Computed values

Co1 Cs2 O12 P4 in P2<sub>1</sub>/c, #14 by r²SCAN+U -> mean Bader basin volume (Cs) 38.1 Å³, mean Bader basin volume (Co) 9.2 Å³, mean Bader basin volume (P) 2.9 Å³, mean Bader basin volume (O) 17.0 Å³
Hf3 P4 Sc1 in P2/c, #13 by r²SCAN -> states at the Fermi level 0.35 per eV per atom
Ca2 Ga2 Pt1 in C2/m, #12 by r²SCAN -> absorption of a small sphere in water (400 to 700 nm) 26 μm²/μm³, absorption of a small sphere in water (700 to 1350 nm) 6.8 μm²/μm³
Y2NiRuO6 in P21/c by r²SCAN+U shifted to the HSE06 gap -> refractive index at 589 nm (at 5° from a) 2.23, refractive index at 589 nm (along b) 2.61, refractive index at 589 nm (nearly perpendicular to the ab plane) 2.94
CaEuCl4 in Cmmm by r²SCAN+rVV10 -> electron mass (along c) 0.50 m_e, electron mass (along a) 0.79 m_e, electron mass (along b) 2.7 m_e
Sr3Mg6In5 in Immm by r²SCAN -> mean Bader charge (Sr) 1.30 e, mean Bader charge (Mg) 1.24 e, mean Bader charge (In) -2.27 e
O19 Y2 Zr8 in P-4m2, #115 by r²SCAN -> hole mass (in the ab plane) 6.9 m_e, hole mass (along c) 21 m_e
Ba2 Ca1 Cu1 F14 Fe2 in C2/c, #15 by r²SCAN+U -> distance to the next valence band of its spin 0.00 eV, distance to the valence top of the other spin 0.84 eV
As2 Se3 in Pnma, #62 by r²SCAN+rVV10 -> distance to the next valence band 0.00 eV
Ba1 F2 O7 Si2 Y2 in P-1, #2 by r²SCAN -> bulk modulus 94 GPa
Cu2 La8 Pd1 in C2/m, #12 by r²SCAN -> reflectance (450 nm) 58 %, reflectance (550 nm) 68 %, reflectance (633 nm) 67 %, reflectance (650 nm) 67 %
Cu6 Pd1 Sn1 in P-6m2, #187 by r²SCAN -> colour CIELAB (L*) 87, colour CIELAB (a*) 0.00, colour CIELAB (b*) 8, colour CIELAB (C*) 9
Br4 Na1 Rh1 in C2/m, #12 by r²SCAN+rVV10 -> nearest neighbours (Rh–Br) 2.51 Å, nearest neighbours (Na–Br) 2.87 Å
As1 Bi5 La8 in I-4, #82 by r²SCAN+rVV10 -> states at the Fermi level 0.91 per eV per atom
SrIrF6·2H2O in P21/c by r²SCAN -> volume 12 Å³ per atom [observed: volume = 11.71 Å³/atom (296 K, diffraction)]
C<sub>13</sub>H<sub>7</sub>Cl<sub>3</sub>O<sub>2</sub> in P-1, #2 by r²SCAN+rVV10 shifted to the HSE06 gap -> refractive index at 589 nm (at 37° from a) 1.72, refractive index at 589 nm (at 42° from b) 1.78, refractive index at 589 nm (at 45° from c) 2.05